1. rock-salt NaF (space group #225): PBE (remark: without LO-TO splitting) maximum zone-center phonon frequency (no LO-TO splitting) 224 cm⁻¹ [expt.: highest zone-centre phonon = 250.5 cm⁻¹]
2. wittichenite (Cu₃BiS₃): r2SCAN0 (remark: without LO-TO splitting) maximum zone-center phonon frequency (no LO-TO splitting) 349 cm⁻¹ [expt.: Cu3BiS3 (P212121): highest zone-centre phonon = 331 cm⁻¹ (film, Raman)]
3. chalcopyrite CuGaS2 (space group I-42d): OFR2 (remark: without LO-TO splitting) maximum zone-center phonon frequency (no LO-TO splitting) 358 cm⁻¹ [expt.: highest zone-centre phonon = 372 cm⁻¹ (chalcopyrite, Raman spectroscopy)]
4. MAX-phase V₂GeC: PBEsol, harmonic, on the crystal relaxed again in that (remark: without LO-TO splitting) maximum zone-center phonon frequency (no LO-TO splitting) 700 cm⁻¹
5. PtSe₂ (space group #164): optB86b-vdW (remark: without LO-TO splitting) maximum zone-center phonon frequency (no LO-TO splitting) 213 cm⁻¹
6. NaCl-type SrO: vdW-DF-cx (remark: without LO-TO splitting) maximum zone-center phonon frequency (no LO-TO splitting) 213 cm⁻¹ [expt.: highest zone-centre phonon = 224.2 cm⁻¹ (TO mode)]
7. MgAl2O4 spinel (space group Fd-3m): revTPSS (remark: without LO-TO splitting) maximum zone-center phonon frequency (no LO-TO splitting) 746 cm⁻¹ [expt.: highest zone-centre phonon = 782 cm⁻¹ (cubic spinel, single crystal, Raman spectroscopy)]
8. T′-CuNd₂O₄ (space group #139): RPBE (remark: without LO-TO splitting) maximum zone-center phonon frequency (no LO-TO splitting) 477 cm⁻¹ [expt.: highest zone-centre phonon = 510 cm⁻¹ (single crystal, 300 K, infrared reflectance)]
9. 211 MAX phase AlV₂C: optB86b-vdW (remark: without LO-TO splitting) maximum zone-center phonon frequency (no LO-TO splitting) 706 cm⁻¹
10. B1 LiH: B3LYP (remark: without LO-TO splitting) maximum zone-center phonon frequency (no LO-TO splitting) 538 cm⁻¹ [expt.: highest zone-centre phonon = 592.4 cm⁻¹]
11. NaCl-type LiBr: r2SCAN+D4 (remark: without LO-TO splitting) maximum zone-center phonon frequency (no LO-TO splitting) 167 cm⁻¹ [expt.: LiBr (Fm-3m): highest zone-centre phonon = 171 cm⁻¹ (film, 295 K, far-infrared transmission minimum)]
12. SbSeI (space group #62): revPBE (remark: it relaxed far from the starting structure; without LO-TO splitting) maximum zone-center phonon frequency (no LO-TO splitting) 228 cm⁻¹ [expt.: SbSeI (Pnma): highest zone-centre phonon = 206 cm⁻¹ (film, Raman scattering)]